First-principles data

- monoclinic GeSi₂O₆ (C2): HSEsol calculated max. energy gap near E_F 6.722 eV, calculated E_gap (HOMO-LUMO) 6.722 eV
- Ba2As2Se5 (P21), neutral As vacancy (site 4 of 4), 36-atom cell: HSE06@PBE calculated max. energy gap near E_F 0.800 eV, calculated E_gap (HOMO-LUMO) 0.595 eV, net spin magnetization integrated over the cell 0.996 Bohr magnetons, largest atomic spin magnetic moment 0.134 Bohr magnetons; vs experimental value: undoped Ba2As2Se5 (monoclinic Ba2As2Se5 type, P21): band gap 1.45 eV (powder, diffuse reflectance)
- monoclinic WSeS (C2/m): HSE06@PBE calculated max. energy gap near E_F 1.348 eV, calculated E_gap (HOMO-LUMO) 1.348 eV; vs experimental value: WSeS (P3m1): optical gap 1.84 eV (film, 1 layer, photoluminescence band centre)
- MgZn3S4 (P3m1), neutral Zn vacancy (site 1 of 3), 32-atom cell: DFT (PBEsol) (remark: doubtful: the moment doesn't fit the electron count, so bands are partly filled on this k-mesh) calculated max. energy gap near E_F 2.144 eV, calculated E_gap (HOMO-LUMO) 0.000 eV; vs experimental value: Zn0.75Mg0.25S (alloy, P63mc): band gap 3.95 eV (film, 300 K, optical transmission)
- cubic AlN (Fm3̄m), C_N, doped with 3.7% carbon: PBE0+D3(BJ)-ATM calculated max. energy gap near E_F 5.413 eV, calculated E_gap (HOMO-LUMO) 0.000 eV; vs experimental value: undoped AlN (phase not stated): band gap 6.28 eV (5 K, direct, optical absorption)
- cubic Y₃TlZnP₄ (P4̄3m), Pb_Tl, 1 in every 4 substituted: DFT (PBE) (remark: doubtful: the moment doesn't fit the electron count, so bands are partly filled on this k-mesh) calculated max. energy gap near E_F 0.887 eV, calculated E_gap (HOMO-LUMO) 0.000 eV
- MoS2, In substituting for Mo in a sheet, 1 in 12: HSE06 hybrid DFT (remark: doubtful: the step to a band edge, which was taken from another method's bands, may not hold here) calculated max. energy gap near E_F 1.050 eV, calculated E_gap (HOMO-LUMO) 1.050 eV
- orthorhombic ordered GeS₀.₅Se₀.₅ (Pmn2₁): PBE0@PBE calculated max. energy gap near E_F 2.034 eV, calculated E_gap (HOMO-LUMO) 2.034 eV; vs experimental value: GeS0.5Se0.5 (alloy, Pnma): band gap 1.38 eV (polarised absorption and photoreflectance)
- orthorhombic ordered Mg₀.₂₅Zn₀.₇₅O (Pmm2): DFT (PBE) calculated max. energy gap near E_F 1.165 eV, calculated E_gap (HOMO-LUMO) 1.165 eV; vs experimental value: Mg0.25Zn0.75O (alloy, wurtzite, P63mc): band gap 3.8 eV (film, 300 K, optical absorption)
- Zn₂PI, neutral v_Zn (3-fold site) in a sheet, 36-site supercell: HSE06 hybrid DFT calculated max. energy gap near E_F 1.010 eV, calculated E_gap (HOMO-LUMO) 0.762 eV, net spin magnetization integrated over the cell 2 Bohr magnetons, largest atomic spin magnetic moment 0.240 Bohr magnetons
- trigonal Cd₂ZnTe₃ (P3m1), Hg_Cd (site 1 of 2), 1 in every 8 substituted: r2SCAN meta-GGA calculated max. energy gap near E_F 1.121 eV, calculated E_gap (HOMO-LUMO) 1.121 eV
- double perovskite Cs₂NaYF₆, S_F, doped with 16.7% sulfur: DFT (PBE) calculated max. energy gap near E_F 3.827 eV, calculated E_gap (HOMO-LUMO) 0.000 eV
- tetragonal γ-LiAlO₂: HSE06 hybrid DFT calculated max. energy gap near E_F 6.488 eV, calculated E_gap (HOMO-LUMO) 6.488 eV
- rhombohedral MgZnSi₂O₆ (R3), Bi_Mg, 1 in every 4 substituted: AM05 calculated max. energy gap near E_F 3.463 eV, calculated E_gap (HOMO-LUMO) 0.000 eV
- trigonal MgCaZnO₃ (P3m1), neutral v_O (next to 3 Mg and 1 Zn), 24-site supercell: HSE06@PBE calculated max. energy gap near E_F 1.983 eV, calculated E_gap (HOMO-LUMO) 1.983 eV
- tetragonal Sc₂MnSe₄ (I4₁/amd): B3LYP calculated max. energy gap near E_F 1.884 eV, calculated E_gap (HOMO-LUMO) 1.884 eV, largest atomic spin magnetic moment 4.409 Bohr magnetons; vs experimental value: Sc2MnSe4 (Fd-3m): ordered moment 3.57 μB (for Mn, 1.25 K, neutron powder diffraction)
- tetragonal NbO₂ (I4₁/a): PBE0@PBE calculated max. energy gap near E_F 2.370 eV, calculated E_gap (HOMO-LUMO) 1.752 eV; vs experimental value: NbO2 (distorted rutile (tetragonal), I41/a): band gap 0.76 eV (film, 300 K, spectroscopic ellipsometry and absorption spectroscopy)
- hexagonal Ti₃MnO₈ (P6₃mc): LDA+U calculated max. energy gap near E_F 2.048 eV, calculated E_gap (HOMO-LUMO) 2.048 eV
- monoclinic GaAl₃P₂As₂ (Pm), Pb_Ga, 1 in every 4 substituted: r2SCAN+rVV10 calculated max. energy gap near E_F 0.728 eV, calculated E_gap (HOMO-LUMO) 0.000 eV
- monoclinic ordered Hf₀.₂₅Ti₀.₇₅O₂ (Cm), N_O (site 2 of 8), doped with 12.5% nitrogen: HSE06+D3(BJ) (remark: doubtful) calculated max. energy gap near E_F 2.066 eV
- 6H-ZnS (P63mc), Cl substituting for S (site 2 of 3), 16.7% Cl: PBE0 calculated max. energy gap near E_F 1.424 eV, calculated E_gap (HOMO-LUMO) 0.000 eV; vs experimental value: undoped ZnS (6H, P63mc): band gap 3.84 eV
- AlPSe4 (C2), neutral Al vacancy, 36-atom cell: HSE06@PBE calculated max. energy gap near E_F 1.587 eV, net spin magnetization integrated over the cell 0.998 Bohr magnetons, largest atomic spin magnetic moment 0.170 Bohr magnetons
- Zr2S3Se (P3m1): HSE06 hybrid DFT calculated max. energy gap near E_F 1.176 eV, calculated E_gap (HOMO-LUMO) 1.176 eV
- rhombohedral YSc₅In₂N₈ (R3m), C_N (site 7 of 8), 1 in every 24 substituted: HSE03 (remark: doubtful: the moment doesn't fit the electron count, so bands are partly filled on this k-mesh) calculated max. energy gap near E_F 1.333 eV, calculated E_gap (HOMO-LUMO) 0.000 eV, net spin magnetization integrated over the cell 0.556 Bohr magnetons, largest atomic spin magnetic moment 0.218 Bohr magnetons
- tetragonal Cs₂NiO₂ (I4/mmm), Ga_Ni, 1 in every 5 substituted: DFT (PBEsol) calculated max. energy gap near E_F 0.931 eV, calculated E_gap (HOMO-LUMO) 0.000 eV
- CsY2CAs (P4mm): HSEsol calculated max. energy gap near E_F 1.184 eV, calculated E_gap (HOMO-LUMO) 1.184 eV
- beta-GaS (P63/mmc), neutral S vacancy, under +0.8% of biaxial strain in the (0001) plane, 32-atom cell: PBE0@PBE calculated max. energy gap near E_F 1.575 eV, calculated E_gap (HOMO-LUMO) 1.575 eV; vs experimental value: undoped GaS (P63/mmc): band gap 2.5 eV
- trigonal ordered In₀.₅Ga₀.₅N (P3m1), -1% biaxial strain in the (0001) plane, indexed on the ordered cell: HSE06@PBE calculated max. energy gap near E_F 1.181 eV, calculated E_gap (HOMO-LUMO) 1.181 eV; vs experimental value: In0.5Ga0.5N (alloy, wurtzite, P63mc): band gap 1.75 eV (film, 295 K, optical absorption)
- orthorhombic SnGeHf₂O₈ (Cmm2), neutral v_O (site 3 of 4), 24-site supercell: DFT (PBE) calculated max. energy gap near E_F 1.318 eV, calculated E_gap (HOMO-LUMO) 1.318 eV
- olivine-type Mn₂SiS₄ (Pnma), Sb_Si, 1 in every 4 substituted: r2SCANh (remark: not the ground state) calculated max. energy gap near E_F 0.716 eV, calculated E_gap (HOMO-LUMO) 0.000 eV, net spin magnetization integrated over the cell 39 Bohr magnetons, largest atomic spin magnetic moment 4.501 Bohr magnetons
- rhombohedral Sc₂InAlO₆ (R3), neutral Al_In, 40-site supercell: SCAN calculated max. energy gap near E_F 4.253 eV, calculated E_gap (HOMO-LUMO) 4.253 eV
- orthorhombic ordered Ge₀.₅Si₀.₅O₂ (Cmmm): PW91 calculated max. energy gap near E_F 2.983 eV, calculated E_gap (HOMO-LUMO) 2.983 eV